Within r²SCAN, ZrTe (zirconium monotelluride) (space group P$\bar{6}$m2) is found to have a lattice parameter along the a axis of 3.807 Å, a cell parameter along the c axis of 3.869 Å, a D$_{calc}$ of 7.485 g/cc, an avg. NN distance r$_{NN}$ of 2.928 Å and a minimum distance from Zr to any other atom of 2.928 Å. When it is measured, a = 3.763, c = 3.862 Å (diffraction).